When Sn4As3 on GaN(0001) is calculated with r²SCAN with HSE06 band edges (remark: this method failed its lab check), the n-type Schottky barrier is 0.48 eV and the p-type Schottky barrier is 2.67 eV.

When a Pbcn Mo2C(101) contact on C2/c Y2SiO5(10-1) is calculated with r²SCAN+rVV10 with HSE06 band edges (remark: this method failed a lab check: a barrier's change between two metals on one substrate), the n-type Schottky barrier is 1.78 eV and the p-type Schottky barrier is 4.78 eV.

When Mo/3C-SiC(100) is calculated with r²SCAN, the interfacial energy is 1.90 J m⁻².

When P2_1/c Pb2O3(100)/P31c Si3N4(10-10) is calculated with r²SCAN+rVV10 with HSE06 band edges, the VBO (film relative to the substrate) is -1.04 eV and the CBO (film relative to the substrate) is -5.19 eV.

We ran HSE on C (Fd-3m, cubic) and found that its theoretical E_gap is 5.30 eV. In the lab, C (Fd-3m) shows a band gap of 5.5 eV (diamond).

When amorphous SiO2/largely crystalline HfO2 with a mixed oxide layer of 50% Nb and 50% Sn is calculated with r²SCAN (remark: a learned potential made the glass), the threshold-voltage change (ΔVTH) is -0.095 V, the added stack thickness Δt is 3.035 Å and the (E − E_crystalline oxide) per cation is 0.418 eV.

When Sm/AlGaAs2(110) is calculated with r²SCAN, the interfacial energy is -2.88 J m⁻².

When P6_3/mmc Ti3Al(0001)/Fm-3m CaF2(111) is calculated with r²SCAN+rVV10, the closest atomic contact across the interface is 2.09 Å and the interface dipole (ID) is 1.69 eV.